- Br2 Cl1 Cr1 Cs1 (Cc, #9): r2SCAN+rVV10 volume 29.2 Å³/atom
- Ir1 Os1 W1 (Pnma, #62): r2SCAN density 21.43 g/cm³, cohesive energy 7.91 eV/atom, states at Fermi level 0.65 per eV per atom
- Rb1 Te2 V1 (P-3m1, #164): PBE density 5.15 g/cm³, energy above competing phases 37 meV/atom, cohesive energy 3.30 eV/atom, states at Fermi level 1.17 per eV per atom
- wolframite-type NiMoO$_4$: r2SCAN largest atomic moment 1.60 μB, magnetisation 0.00 T, lead of parallel spins over the best other order -22 meV per magnetic atom; vs observed: NiMoO4 (C2/m): ordered moment 1.62 μB (for Ni, 1.5 K, neutron powder diffraction)
- Ac1 Nb1 O6 Ra2 (C2/m, #12): PBEsol net magnetic moment 0.00 μB/atom
- FeAs4 (C2/m): r2SCAN volume 18.1 Å³/atom
- Br4 Cr1 Cs2 (Cmce, #64): r2SCAN+U+rVV10 density 4.19 g/cm³, energy above competing phases -1 meV/atom
- Ca2Mn2O5 (Pbam): r2SCAN largest atomic moment 3.02 μB, magnetisation 0.00 T, lead of parallel spins over the best other order -132 meV per magnetic atom